First-principles data

| crystal | space group | case | experiment | functional | remark | result |
|---|---|---|---|---|---|---|
| B2 RhAl | Pm-3m | at 6 GPa | - | GGA-PBE | without LO-TO splitting | highest Γ-point phonon frequency 296 cm^-1 |
| SnPb2SeTe2 | Imm2 | - | - | SevenNet-0 (machine-learned potential) | - | bulk modulus K 34 GPa |
| SbAlNP | P3m1 | - | - | HSEsol | - | calculated E_g 0.00 eV |
| ScGaAs2O8 | P-4 | cell parameters taken from ScGaP2O8 | - | GGA-PBEsol | doubtful | average nearest-neighbor distance 1.742 Å; average distance from the As site to its 4 nearest neighbors 1.712 Å |
| Hg2Cd3S2Se3 | R3m | - | - | PET-OMat-S (machine-learned potential) | - | bulk modulus K 46 GPa |
| NbTiMo2Si8 | Pm | - | - | r2SCAN meta-GGA | - | average distance from the Nb site to its 10 nearest neighbors 2.687 Å |
| lithium bismuthate | R-3c | - | - | GGA-PBE | - | G_H 62.29 GPa; Young's modulus E in the Hill approximation 156.2 GPa; elastic stiffness c11 191.5 GPa; elastic stiffness c12 66.38 GPa; elastic stiffness c13 69.99 GPa |
| Ni2AuIn3 | Cmmm | - | - | PET-OMat-S (machine-learned potential) | without LO-TO splitting | highest Γ-point phonon frequency 211 cm^-1 |
| Hf3Ti3C4 | P3m1 | at a pressure of 12 GPa | - | r2SCAN meta-GGA | - | calculated E_g 0.00 eV |
| MgZnF4 | Cmmm | - | - | RPBE | doubtful | direction-averaged hole mass m_h (harmonic mean) 2.086 m_0 |
| antifluorite lithium oxide | - | under biaxial strain of +3.6% in the (110) plane, other dimensions fixed | - | PBE+D3 | - | frequency of the lowest Γ-point optical mode (negative values denote imaginary frequencies) 370.6 cm^-1 |
| CrSSe | P3m1 | -4.5% biaxial strain parallel to (0001) | - | rev-vdW-DF2 | - | magnetization M 0.70 μB per atom |
| Ti3Ta3Al2C4 | P3m1 | - | - | r2SCAN meta-GGA | - | ΔE_f -0.83 eV atom⁻¹ |
| BiRuO3 | R3c | +2.4% uniaxial deformation along [0001] | - | GGA-PBE | - | calculated E_g 0.00 eV |
| CaCl2-type calcium bromide | - | - | volume 32.74 Å³/atom (diffraction) | PBE+D3(BJ) | - | volume 31.9 A^3/atom |
| HfSnO4 | I4_1md | at a pressure of 15 GPa | - | revTPSS | - | volume 11.8 A^3/atom |